Computed values

We ran rev-vdW-DF2 on tetragonal Co5MoSi4 [P4/mmm, No. 123] (remark: doubtful: it includes the strain energy of another functional's geometry) and found that its formation energy is -0.37 eV per atom.

When orthorhombic HgMgS5Zn3 [Imm2, No. 44] is calculated with DFT-HSE06, the formation energy is -0.91 eV per atom.

We ran MACE-MPA-0 (machine-learned potential) on tetragonal Gd2InLi2 [P4/mbm, No. 127] and found that its formation energy is -0.15 eV per atom.

When trigonal Cl6CsHgTl [P312, No. 149] (uniaxial [11-20] strain of +1%) is calculated with mBJ, the theoretical smallest direct gap is 3.267 eV.

We ran DFT-HSE06 on β-Cu3Ti (remark: doubtful: it includes the strain energy of another functional's geometry) and found that its formation energy is -0.01 eV per atom.

We ran DFT (LDA) on monoclinic Mg2Mn2S3Te [Cm, No. 8] (uud state) and found that its theoretical band gap is 0.29 eV.

When tetragonal HfIn4Ir5 [P4/mmm, No. 123] is calculated with DFT-r2SCAN, the volume is 17.0 Å³ per atom.

When Zn2PbSe4 [I-42m] (on the lattice of Zn2SnSe4) is calculated with DFT-PBEsol (remark: doubtful: differences from other cells or methods may come from unequal k-meshes, smearings or other settings), the shear modulus (Hill average) is 18.92 GPa, the Young's modulus (Hill average) is 47.77 GPa, the elastic constant C11 is 47.01 GPa, the elastic constant C12 is 21.08 GPa, the elastic constant C13 is 28.71 GPa and the elastic constant C33 is 53.69 GPa.

We ran DFT (LDA) on tetragonal Ca2GeHfO6 [I4/m, No. 87] and found that its theoretical smallest direct gap is 4.465 eV.

We ran TM on monoclinic NiPt2Ti3 [P21/m, No. 11] and found that its density of states within about 0.4 eV of the Fermi level is 0.915 states/eV per atom.

We ran DFT-r2SCAN on tetragonal NaO2Y [I41/amd, No. 141] and found that its formation energy is -3.11 eV per atom.

When BaCaCo2Si2 [P4mm] is calculated with OFR2, the density of states within about 0.2 eV of the Fermi level is 0.542 states/eV per atom.

We ran DFT-PBEsol on triclinic Cu2HgS2SeSiTe [P1, No. 1] (-1.5% equibiaxial strain in (001)) and found that its volume is 21.4 Å³ per atom.

We ran G0W0+BSE on Mg2Ti2Ir2InAl [P-4m2] (+1% biaxial strain in the (001) plane) and found that its median energy of the optical transitions is 2.635 eV.

We ran DFT-r2SCAN on O7Ru2Y2 pyrochlore (uniaxial [001] strain of -1%) and found that its density is 6.251 g/cm³, its mean distance to the nearest neighbour is 2.054 Å, its shortest distance from Y to its first shell of neighbours is 2.197 Å, its longest distance from Y to its first shell of neighbours is 2.440 Å and its mean transverse strain is 0.302 %.

We ran CHGNet 0.3.0 (machine-learned potential) on B2 LuZn [Pm-3m, No. 221] (-1.6% equibiaxial strain in (001)) and found that its volume is 21.3 Å³ per atom. In experiments on unstrained LuZn (Pm-3m), the volume is 21.27 Å³/atom (diffraction).

When monoclinic AuF6GaNa2 [C2/m, No. 12] (constrained to the Ag2AuGaF6 lattice) is calculated with DFT-PBEsol, the elastic Debye temperature is 240.8 K.

We ran MACE-MPA-0 (machine-learned potential) on orthorhombic LaMnRuSi2 [F222, No. 22] and found that its volume is 17.9 Å³ per atom.

We ran r2SCAN+rVV10 on rhombohedral Co3MoNb2 [R-3m, No. 166] and found that its volume is 13.5 Å³ per atom.

When triclinic C6H12Se2 [P-1, No. 2] (under an applied pressure of 2 GPa) is calculated with M08-HX, the theoretical smallest direct gap is 5.213 eV.

We ran PET-OMat-S (machine-learned potential) on orthorhombic Ge2MnNiSr [F222, No. 22] (F222 atomic arrangement) and found that its bulk modulus is 43 GPa.

When tetragonal AgLaO4Ti [P4/nmm, No. 129] is calculated with DFT-r2SCAN, the mean electron effective mass is 0.71 electron masses.

We ran DFT (LDA) on hexagonal MnN3Sr3 [P63/m, No. 176] and found that its density of states within about 0.4 eV of the Fermi level is 0.503 states/eV per atom, its spin polarisation near the Fermi level is 46.90 % and its largest spin moment on one atom is 1.036 μB.

We ran DFT (LDA) on rhombohedral GeO4Zr [R-3m, No. 166] and found that its volume is 10.0 Å³ per atom. Measurements on GeO4Zr (I41/a) find a volume of 10.41 Å³/atom (diffraction).